Calculated properties

mBEEF gives Si5C3 (space group R3m) (remark: doubtful: it includes the strain energy of another functional's geometry) a ΔE_f of 0.22 eV/atom.
rVV10 gives 6H-CdI2 (space group P3m1) a lowest zone-center optical phonon frequency (negative if imaginary) of 15.35 1/cm.
DFT-PBEsol predicts that ScAlB4 (space group Pmmm) has an incompressibility of 202 GPa.
vdW-DF-C09 gives Ni3Pd (space group I4/mmm) (using the Pt3Pd cell parameters) a net spin moment of 0.63 μB per atom. When unstrained Ni0.75Pd0.25 (alloy, Fm-3m) is measured, the saturation moment per atom is 0.59 μB.
DFT-HSE06 predicts that Rb2CuAgZn2Se4 (space group C2/m) has a crystal density of 4.714 g cm⁻³, an average nearest-neighbor distance ⟨d_NN⟩ of 2.644 Å, a unit-cell parameter a of 14.07 Å, a b-axis lattice constant of 6.161 Å, a unit cell dimension c of 6.413 Å and a lattice angle β of the conventional cell of 91.18 degrees.
rev-vdW-DF2 predicts that 2H-MoTe2 (space group P63/mmc) (-1% uniaxial strain along [11-20]) has a mean atomic volume of 25.5 Å³/atom. Experiment gives unstrained MoTe2 (P63/mmc) a volume of 24.96 Å³/atom (diffraction).
DFT-PBEsol predicts that CaOs2Al3 (space group P4/mmm) has a mean density of states in a window of roughly ±0.2 eV centred on E_F of 0.696 states/eV per atom, an isotropic shear modulus μ (Hill approximation) of 70.54 GPa, a Young's modulus (Voigt–Reuss–Hill average) of 176.8 GPa, a second-order elastic constant C11 of 203.6 GPa, a second-order elastic constant C12 of 95.38 GPa and a second-order elastic constant C13 of 85.98 GPa.
DFT-HSE06 gives Sr3Sb2O8 (space group R-3m) a ΔE_f of -2.17 eV/atom.
PBEsol+SOC gives Ti2RuAgAl2 (space group P-6m2) a mean density of states in a window of roughly ±0.2 eV centred on E_F of 0.605 states/eV per atom.
DFT-r2SCAN gives NbCoSi (space group F-43m) (+4.5% axial strain along [111] at fixed cross-section) an average nearest-neighbor distance ⟨d_NN⟩ of 2.436 Å, a shortest Si–neighbor distance in the first coordination shell of 2.433 Å and a largest Si–ligand distance in the first coordination shell of 2.537 Å.
EV93 gives Cd2MgSeTe2 (space group P3m1) (remark: doubtful) an orientationally averaged electronic relative permittivity ε_r,∞ of 6.279 and a mean long-wavelength refractive index of 2.506.
MACE-MPA-0 (machine-learned potential) gives LiTlS (space group P3m1) (remark: without LO-TO splitting) a highest optical phonon frequency at Γ of 355 1/cm.
DFT-r2SCAN predicts that MgZn3SeSTe2 (space group Pm) has a lowest zone-center optical phonon frequency (negative if imaginary) of 46.46 1/cm.
DFT-PBEsol predicts that NaO (space group P63/mmc) has a calculated band gap E_g of 1.77 eV.
DFT-r2SCAN gives BaMgAsF (space group P4/nmm) (using the BaMgPF cell parameters) (remark: without LO-TO splitting) a highest optical phonon frequency at Γ of 336 1/cm.
SevenNet-l3i5 (machine-learned potential) predicts that Ca4N2ClI (space group R-3m) (+1.2% isotropic strain within the (11-20) plane) (remark: without LO-TO splitting) has a highest optical phonon frequency at Γ of 398 1/cm.
PET-OMAD-S (machine-learned potential) predicts that LaAl2SiSn (space group P3m1) has an isotropic shear modulus μ (Hill approximation) of 19.22 GPa, a Young's modulus (Voigt–Reuss–Hill average) of 52.49 GPa, a second-order elastic constant C11 of 89.50 GPa, a second-order elastic constant C12 of 47.31 GPa, a second-order elastic constant C13 of 55.63 GPa and a second-order elastic constant C33 of 90.73 GPa.
MVS gives RbCsO (space group F-43m) a CBM effective mass of 0.38 m₀.
DFT-PBEsol gives Ta2Sn (space group I4/mmm) a mean atomic volume of 18.6 Å³/atom.
HSEsol predicts that MgCd5ZnTe7 (space group R3m) has a calculated band gap E_g of 1.53 eV.
SCAN+rVV10 predicts that LaPd2Al (space group R-3m) has a mean atomic volume of 20.5 Å³/atom.
DFT-r2SCAN gives double perovskite Ba2ScNbO6 (space group Fm-3m) a mean atomic volume of 14.0 Å³/atom.
LAK gives Hf2Sn2PtS10 (space group P-3m1) a calculated lowest direct bandgap of 1.858 eV.
DFT-PBEsol gives LiCuGa2SeS3 (space group P1) an incompressibility of 62 GPa.
DFT-r2SCAN predicts that Sr2CaSbBr2Cl (space group P4/mmm) has an orientationally averaged electronic relative permittivity ε_r,∞ of 4.224 and a mean long-wavelength refractive index of 2.055.
DFT-HSE06 gives LaCuSnS3 (space group Ama2) (using the YCuSnS3 cell parameters) (remark: doubtful: a control may not isolate what it is meant to, or may not be quite as described) a calculated band gap E_g of 1.75 eV.
DFT-r2SCAN gives MgBeSe2 (space group I-42d) (remark: without LO-TO splitting) a highest optical phonon frequency at Γ of 499 1/cm.
WC gives K2LaYO4 (space group P2/m) a mean atomic volume of 16.9 Å³/atom.
PET-OMAD-S (machine-learned potential) gives BaAgBi (space group P63/mmc) a mean atomic volume of 32.1 Å³/atom. Measurements on BaAgBi (P63/mmc) find a volume of 32.39 Å³/atom (diffraction).
HSEsol gives ZrSi (space group F-43m) (remark: doubtful: it includes the strain energy of another functional's geometry) an energy per atom referenced to the Cmcm structure of 1537 meV/atom.
DFT-r2SCAN gives HfTiIr2Zn2Ga2 (space group P-4m2) a mean atomic volume of 15.0 Å³/atom.
DFT-PBEsol predicts that L21 ZrPd2In has a lowest zone-center optical phonon frequency (negative if imaginary) of 83.11 1/cm.